Simulation summary

Task: estimate the mBJ result for MnGa2S3O (P1, No. 1).
Answer: net spin moment 0.71 μB per atom

Q: What does r2SCAN meta-GGA give for BaZn2AgGe (I4mm) (on the lattice of BaMg2AgGe)?
A: The N(E) within ~0.2 eV of E_F is 0.406 states/eV per atom, the intraband plasma frequency ω_p (isotropic average) is 4.287 eV, the ab-plane unscreened plasma frequency is 4.305 eV, the ħω_p,c is 4.251 eV, the orientationally averaged ρλ figure of merit is 18.48 10⁻¹⁶ Ω m² and the basal-plane ρλ is 17.23 10⁻¹⁶ Ω m².

Q: What does PET-OMAD-S (machine-learned potential) give for InGa3As2Sb2 (Amm2, No. 38) (at 6 GPa)?
A: The lowest q = 0 optical phonon frequency ν_opt (minus sign if imaginary) is 20.45 cm-1.

Q: What does HSE06 hybrid DFT give for FeZnAl (Fmm2)?
A: The net spin moment is 0.62 μB per atom.

Q: What does SevenNet-0 (machine-learned potential) give for Ca2ThTe2S2 (Cmmm)?
A: The VRH shear modulus G is 15.95 GPa, the Young's modulus (Voigt–Reuss–Hill average) is 41.18 GPa, the highest Γ-point phonon frequency of the simulation cell is 231.5 cm-1, the E_mix (ref. Ca2ThTe4 and Ca2ThS4, both Cmmm) is 37.68 meV atom⁻¹, the VRH Poisson's ratio is 0.291 and the polycrystalline longitudinal elastic wave velocity v_l is 3.362 km/s.

Task: estimate the r2SCAN meta-GGA result for CoNi3Ag2 (P2/m, No. 10) (on the lattice of CoNi3Cu2).
Answer: lowest q = 0 optical phonon frequency ν_opt (minus sign if imaginary) 92.42 cm-1

Q: What does DFT (PBEsol) give for TiNbMo (Imma)?
A: The volume is 17.3 A^3/atom.

Task: estimate the DFT (PBEsol) result for HfAlSi (P-62m).
Answer: volume 16.2 A^3/atom

Task: estimate the r2SCAN meta-GGA result for V (Fddd, No. 70).
Answer: volume 13.4 A^3/atom
When V (Im-3m) is measured, the volume is 13.83 Å³/atom (diffraction).

Task: estimate the DFT-LDA result for Ir6Ge2Si (P-6, No. 174).
Answer: N(E) within ~0.2 eV of E_F 0.958 states/eV per atom

Q: What does r2SCAN meta-GGA give for TaMoZn4 (F-43m, No. 216) (on the lattice of ZrMoZn4)?
A: The average nearest-neighbor distance is 2.651 Å and the average distance from the Ta site to its 16 nearest neighbors is 2.978 Å.

Q: What does DFT (PBEsol) give for MgPt6Ga (P4/mmm, No. 123)?
A: The elastic tensor component C33 is 315.0 GPa, the elastic tensor component C44 is 117.7 GPa, the VRH Poisson's ratio is 0.324, the polycrystalline longitudinal elastic wave velocity v_l is 4.457 km/s, the shear sound speed (polycrystalline) is 2.274 km/s and the Debye characteristic temperature from elastic data is 308.8 K.

Task: estimate the DFT (PBEsol) result for CdBiS2Br (C2/m, No. 12).
Answer: total (electronic + ionic) dielectric constant 34.6

Task: estimate the r2SCAN+D3(BJ)-ATM+SOC result for Cu3AlS4 (I-42m, No. 121).
Answer: volume 17.7 A^3/atom

Task: estimate the DFT (PBEsol) result for Cu2CrGaO4 (C2/m, No. 12).
Answer: VRH shear modulus G 58.85 GPa, Young's modulus (Voigt–Reuss–Hill average) 158.2 GPa, maximum local spin moment 2.444 μB, VRH Poisson's ratio 0.344, polycrystalline longitudinal elastic wave velocity v_l 6.393 km/s and shear sound speed (polycrystalline) 3.118 km/s

Q: What does MACE-MPA-0 (machine-learned potential) give for GaSb (Cmc21)?
A: The highest Γ-point phonon frequency of the simulation cell is 202.7 cm-1.

Task: estimate the r2SCAN meta-GGA result for LaPt2Cd2 (I4/mmm) (on the lattice of LaPt2Sn2).
Answer: computed band gap E_g 0.00 eV

Task: estimate the HSE06 hybrid DFT result for LaSc2In (P4/mmm, No. 123) (on the lattice of LaY2In).
Answer: computed band gap E_g 0.00 eV

Q: What does TM give for AlYPd2 (P4/mmm, No. 123)?
A: The E_form is -0.75 eV per atom.

Task: estimate the SCAN result for Ti2CuPdGa2 (P-6m2, No. 187).
Answer: volume 14.6 A^3/atom

Task: estimate the HISS result for Cu2HgSnTe2Se2 (Fmm2) (remark: doubtful).
Answer: computed band gap E_g 0.63 eV

Q: What does r2SCAN meta-GGA give for La2SeO5 (Aem2) (at 8 GPa)?
A: The total (electronic + ionic) dielectric constant is 14.7.

Q: What does r2SCAN meta-GGA give for AgAl4 (R-3m, No. 166)?
A: The product of resistivity and electron mean free path along the c direction is 8.692 10⁻¹⁶ Ω m².

Q: What does DFT (PBEsol) give for Ba3SrNb2O9 (P-3m1, No. 164) (-1.5% biaxial strain in the (10-10) plane)?
A: The volume is 15.2 A^3/atom.
Experiment gives unstrained Ba3SrNb2O9 (P63/mmc) a volume of 16.33 Å³/atom (diffraction).

Task: estimate the MACE-MPA-0 (machine-learned potential) result for Y2RuNiZn (Imm2, No. 44) (+2% biaxial strain in the (001) plane, other dimensions held) (remark: without LO-TO splitting).
Answer: top zone-centre optical mode 173 cm-1

Task: estimate the HSE06 hybrid DFT result for CsRbNa2S2 (P4mm, No. 99) (remark: without LO-TO splitting).
Answer: top zone-centre optical mode 220 cm-1

Q: What does DFT (PBEsol) give for Ge5SSe2Te2 (R3m, No. 160)?
A: The computed band gap E_g is 0.21 eV.

Q: What does DFT (PBEsol) give for CsRb2NaF4 (Imm2, No. 44)?
A: The electron band mass is 0.50 mₑ.

Q: What does OFR2 give for HfSi3C4 (R3m, No. 160)?
A: The volume is 11.7 A^3/atom.

Task: estimate the DFT (PBEsol) result for PdAg2I6 (P-31m, No. 162).
Answer: elastic tensor component C44 4.72 GPa, VRH Poisson's ratio 0.432, polycrystalline longitudinal elastic wave velocity v_l 2.864 km/s, shear sound speed (polycrystalline) 0.991 km/s and Debye characteristic temperature from elastic data 107.7 K

Q: What does r2SCAN meta-GGA give for AlN (F-43m) (-3% biaxial strain in the (001) plane)?
A: The volume is 10.1 A^3/atom.
Experiment gives unstrained AlN (P63mc) a volume of 10.43 Å³/atom (diffraction).

Task: estimate the MS0 result for BaNi2Ti2O7 (I4/mmm) (remark: not the ground state).
Answer: net spin moment 0.33 μB per atom